With MACE-MPA-0 (machine-learned potential), we obtain for a sheet of GaIn2Se3 (uniaxially strained by -1% along a shortest lattice vector) an E_strain of 0.586 meV per atom and a uniaxial stress (tension positive) of -0.544 N/m.
With PBE, we obtain for GaCuSi (space group P42/mmc, no. 131) a relative energy vs. F-43m ordering of 10.42 meV per atom.
Calculations on magnesium cobaltite (MgCo2O4) (space group Fd-3m, no. 227) (initial space group Fd-3m) with PBEsol (remark: doubtful: it includes the strain energy of another functional's geometry) yield an E_form of -1.58 eV/atom.
With LDA, we obtain for PbCu4P10 (space group R3m, no. 160) a calculated band gap E_g of 0.33 eV.
With PBEsol, we obtain for cubic Laves phase Cu2Mg ((111)-plane biaxial strain: -0.75%) an atomic volume of 13.8 Å³/atom. In the lab, unstrained Cu2Mg (Fd-3m) shows a volume of 14.42 Å³/atom (diffraction).
With LAK, we obtain for perovskite MgGeO3 (space group Pnma) (+1% biaxial strain in the (001) plane, other dimensions held) a m_e* of 0.39 m_e.
With HSE06, we obtain for a sheet of WMoS4 (+1.5% in-plane biaxial strain) an E_vac − E_VBM of 6.22 eV.
Calculations on L10 FePd with revPBE yield a magnetization M of 1.62 μB/atom. Experiment gives FePd (disordered fcc, Fm-3m) a saturation moment per atom of 1.5 μB (298 K, atomically disordered).
Calculations on Zn8S7Se (space group P3m1, no. 156) with mBJ yield a direction-averaged hole mass m_h (harmonic mean) of 0.578 m_e.
With PBE, we obtain for cubic hafnia (space group Fm-3m, no. 225) an isotropic Poisson ratio (VRH) of 0.294, a longitudinal sound speed in the polycrystalline material of 6.191 km/s, a speed of sound (shear waves, polycrystal) of 3.343 km/s and a Debye characteristic temperature from elastic data of 503.8 K. Experiment gives HfO2 (P21/c) a Debye temperature of 484 K (polycrystal, from elastic constants, from sonic-resonance elastic moduli). Experiment gives HfO2 (phase not stated) a Poisson's ratio of 0.25 (bulk value).
Calculations on HgPbTe2 (space group P3m1, no. 156) with PET-MAD-S 1.6+D3(BJ) (machine-learned potential) yield an E_form of -0.21 eV/atom.
Calculations on Ga2AlPAs2 (space group P3m1) (+1.2% uniaxial strain along [0001]) with PW91 yield an atomic volume of 22.9 Å³/atom.
With GFN1-xTB (tight binding), we obtain for In4PAs3 (space group R3m, no. 160) (remark: without LO-TO splitting) a highest phonon wavenumber at q = 0 (without LO–TO splitting) of 335 1/cm.
With PBE+D3(BJ), we obtain for MoWS2Se2 (space group P3m1, no. 156) ((0001)-plane biaxial strain: +1.2%) a lowest optical phonon frequency at Γ (imaginary shown as negative) of 29.08 1/cm.
Calculations on silicon (Si) (space group Ia-3, no. 206) with PBE yield a speed of sound (shear waves, polycrystal) of 5.001 km/s and a Debye characteristic temperature from elastic data of 621.3 K. As measured, it has a Debye temperature of 517 K (polycrystal, calorimetric, low-temperature heat capacity). As measured, Si (Fd-3m) has a transverse speed of sound of 5.39 km/s (single crystal).
With SCAN, we obtain for WMo3 (space group Pmma) an average DOS within approximately ±0.2 eV of the Fermi level of 0.495 states/eV per atom.
Calculations on Ti2SnBaO6 (space group P4/mmm, no. 123) with HSEsol yield a calculated band gap E_g of 2.41 eV.
With optB88-vdW, we obtain for SnBaS3 (space group P3m1, no. 156) an elastic constant C11 of 42.39 GPa, an elastic constant C12 of 46.84 GPa, an elastic constant C13 of 32.84 GPa, an elastic constant C33 of 48.66 GPa and an elastic constant C44 of 12.78 GPa.
With LDA, we obtain for wurtzite indium(III) arsenide (remark: without LO-TO splitting) a highest phonon wavenumber at q = 0 (without LO–TO splitting) of 218 1/cm. Measurements on InAs (P63mc) find a highest zone-centre phonon of 217.2 cm⁻¹ (nanostructure, 78 K, Raman scattering).
Calculations on ZnSnN2 (space group P-4m2) with PBE yield a relative energy vs. R3m ordering of -96.89 meV per atom.
With PBE, we obtain for Zn2TeSe (space group P-4m2, no. 115) ((100)-plane biaxial strain: -1%) (remark: doubtful) a static ε_r of 11.6.
With PBE, we obtain for WZnO3 (space group R-3c, no. 167) a calculated band gap E_g of 0.00 eV.
Calculations on a sheet of Ga3Al5Te4Se4 (-0.8% in-plane biaxial strain) with PBEsol yield an average nearest-neighbor distance ⟨d_NN⟩ of 2.516 Å, a thickness d from the bottommost to the topmost atom of 5.019 Å, a distance from aluminum to the closest atom in its first coordination shell of 2.466 Å and a longest Al–X distance (X = first-shell neighbor) of 2.621 Å.
Calculations on β-copper(II) pyrophosphate (under 3 GPa) with PBEsol yield a magnetization M of 0.17 μB/atom.
Calculations on InMnO3 (space group P63/mmc) (-2.4% biaxial strain in the (0001) plane) with LDA (remark: not the ground state) yield an average DOS within approximately ±0.2 eV of the Fermi level of 0.171 states/eV per atom, a spin polarisation of the electronic states near the Fermi level of 4.85 % and a largest local spin magnetic moment μ_spin of 3.574 Bohr magnetons. Experimentally, unstrained InMnO3 (hexagonal manganite, P63cm) has an ordered moment of 3.25 μB (for Mn, 1.5 K, neutron powder diffraction).
With PBE, we obtain for V2TiZrN4 (space group P2/m, no. 10) (remark: doubtful) an E_form of -1.32 eV/atom.
With PBE, we obtain for TiWC (space group Pna21, no. 33) a calculated band gap E_g of 0.00 eV.
Calculations on B2 MnNi with PBEsol yield a magnetization M of 2.18 μB/atom.
With PBE, we obtain for Cd2SnO4 (space group Imma) (on the lattice of Zn2SnO4) (remark: doubtful) a direction-averaged hole mass m_h (harmonic mean) of 1.897 m_e.
Calculations on palladium (Pd) with PBEsol yield an average DOS within approximately ±0.2 eV of the Fermi level of 2.135 states/eV per atom, an average Fermi velocity of 2.993 10⁵ m/s, a G_H of 57.69 GPa, a VRH-averaged elastic modulus E of 158.2 GPa, an elastic constant C11 of 250.1 GPa and an elastic constant C12 of 182.5 GPa. When it is measured, the shear modulus is 43.44 GPa (fcc (A1)), the Young's modulus is 117 GPa (cold worked), the C11 is 227.1 GPa (single crystal, 300 K) and the C12 is 177.1 GPa (single crystal, 293 K, ultrasonic).
With PBE+D3(BJ), we obtain for Cd2SnZnO4 (space group Pmm2) (-0.5% uniaxial strain along [001]) an atomic volume of 15.6 Å³/atom.
With PBE+D3(BJ), we obtain for antimony sulfide (Sb2S3) (space group C2/m, no. 12) an E_form of -0.33 eV/atom. In the lab, Sb2S3 (Pnma) shows a formation enthalpy of -157.7 kJ/mol (298 K).